Computed values

Q: What does PBEsol give for the (10-10) facet of K1 Sb1 Sr1 (P6$_3$/mmc, #194) (15.0 Å thin film)?
A: The surface energy per unit area is 0.88 J/m².

Task: estimate the HSE06 result for neutral Li on the Al site (Li$_{Al}$) in Al1 Li2 Pt1 (F-43m, #216) (64 atoms/cell) (remark: doubtful).
Answer: mean density of states in a window of roughly ±0.4 eV centred on E$_F$ 0.304 states/eV per atom

Q: What does r²SCAN give for a (11-20) surface slab of Au2 Ga2 Sn1 Sr1 (≈9 Å thick, Au → Cu substitution at the outermost Au sites) (remark: doubtful)?
A: The mean density of states in a window of roughly ±0.2 eV centred on E$_F$ is 0.380 states/eV per atom.

Task: estimate the MS1 result for a H-for-O substitution (H$_{O}$) in scheelite-type SrMoO$_4$ (I4$_1$/a, #88) (with 12.5% hydrogen).
Answer: total spin moment m$_s$ of the cell 1 μ_B

Task: estimate the N12 result for a neutral As vacancy defect (Vac$_{As}$) (site 3 of 3) in Al6 As3 In1 P4 (R3m, #160) (42-atom cell, chemical potentials of the pure elements) (remark: doubtful: it includes the strain energy of another functional's geometry).
Answer: ΔE$_f$ 4.26 eV

Q: What does r²SCAN give for Hg1 Pb3 Sn2 Te6 (Pm, #6) (remark: doubtful: the cells may differ in a second way, such as a distortion that only some of them made, so their differences needn't come from the stated change)?
A: The mean density of states in a window of roughly ±0.4 eV centred on E$_F$ is 0.153 states/eV per atom.

Task: estimate the BEEF-vdW result for neutral Al on the Sb site (Al$_{Sb}$) in ordered In$_{0.5}$Al$_{0.5}$As$_{0.5}$Sb$_{0.5}$ (P3m1, #156) (36-atom cell, chemical potentials of the pure elements) (remark: doubtful).
Answer: ΔE$_f$ 2.11 eV

Q: What does PET-OMat-S (machine-learned potential) give for Ti3MoN2 (C2/m)?
A: The average volume per atom is 12.6 Å³ per atom.

Q: What does HSE06 give for a Se-for-S substitution (Se$_{S}$) in Cd3 S1 Te2 (P3m1, #156) (substitution level 1/4)?
A: The calculated maximum gap around the Fermi energy is 1.019 eV and the calculated electronic gap between occupied and empty levels is 1.019 eV.

Q: What does r²SCAN give for NbVNi (Amm2)?
A: The lattice constant a is 8.053 Å, the lattice parameter b is 4.883 Å and the c-axis lattice parameter is 8.444 Å.

Task: estimate the HSE06 result for the (001) facet of F8 Sr1 Y2 (C2, #5) (5.1 Å thin film).
Answer: mean nearest-neighbor separation 2.201 Å, slab thickness between the outermost nuclei 5.203 Å and shortest nearest-neighbor distance 2.098 Å

Task: estimate the PBEsol result for C substituting for N (site 3 of 8) in InAlN2 (Pm) (1 in 16).
Answer: total spin moment m$_s$ of the cell 0.999 μ_B and maximum atom-resolved spin moment 0.227 μ_B

Q: What does r²SCAN+D3(BJ)-ATM+SOC give for the (001) facet of Au1 Pd2 Zr2 (Cmcm, #63) (9.7 Å thin film)?
A: The E$_{vac}$ − E$_F$ is 4.02 eV.

Q: What does r²SCAN+D3(BJ) give for a Zn-for-Ga substitution (Zn$_{Ga}$) (site 2 of 8) in ordered GaP$_{0.625}$As$_{0.375}$ (P3m1, #156) (substitution level 1/24)?
A: The ΔE$_{sub}$ is 0.93 eV.

Q: What does PBEsol give for Ba2 F2 Fe2 O1 Se2 (I4/mmm, #139)?
A: The mean density of states in a window of roughly ±0.2 eV centred on E$_F$ is 0.397 states/eV per atom and the maximum atom-resolved spin moment is 3.289 μ_B.

Q: What does HISS give for a neutral Ge interstitial in Sn3Ge8C3 (Cm) (42-atom cell)?
A: The mean density of states in a window of roughly ±0.4 eV centred on E$_F$ is 0.127 states/eV per atom.

Task: estimate the vdW-DF3-opt1 result for Ca1 Ge3 (I4/mmm, #139) (remark: doubtful).
Answer: mean density of states in a window of roughly ±0.4 eV centred on E$_F$ 0.416 states/eV per atom

Task: estimate the PBEsol result for the (001) facet of In6 Ir4 Sr1 (I-42m, #121) (5.0 Å thin film).
Answer: calculated bandgap energy 0.00 eV

Task: estimate the r²SCAN result for the (100) facet of Co1 Fe5 Mn2 (I4mm, #107) (9.8 Å thin film).
Answer: calculated bandgap energy 0.00 eV

Q: What does r²SCAN+SOC give for neutral Cu on the Pd site (Cu$_{Pd}$) in Al2 Cu1 Mg1 Pd2 Y3 (Amm2, #38) (36 atoms/cell)?
A: The mean density of states in a window of roughly ±0.4 eV centred on E$_F$ is 0.593 states/eV per atom.

Q: What does PBEsol give for a Cu-for-Zn substitution (Cu$_{Zn}$) (site 1 of 2) in ordered Cd$_{0.4}$Zn$_{0.6}$O (Imm2, #44) (substitution level 1/9)?
A: The ΔE$_{sub}$ is 2.57 eV.

Q: What does r²SCAN give for the (001) surface of MoNi3 (Pmmn) (13.2 Å film)?
A: The mean nearest-neighbor separation is 2.461 Å, the slab thickness between the outermost nuclei is 11.53 Å and the shortest nearest-neighbor distance is 2.431 Å.

Q: What does r²SCAN+D3(BJ)-ATM give for a Sc-for-Sn substitution (Sc$_{Sn}$) in Ca1 O3 Sn1 (R-3, #148) (substitution level 1/8)?
A: The calculated maximum gap around the Fermi energy is 3.847 eV and the calculated electronic gap between occupied and empty levels is 0.000 eV.
Measurements on undoped Ca1 O3 Sn1 (R-3) find a band gap of 4.4 eV (powder, optical absorption).

Task: estimate the r²SCAN+SOC result for the (100) facet of C1 Hf1 Ti2 (Cmmm, #65) (6.9 Å thin film).
Answer: surface energy per unit area 1.97 J/m²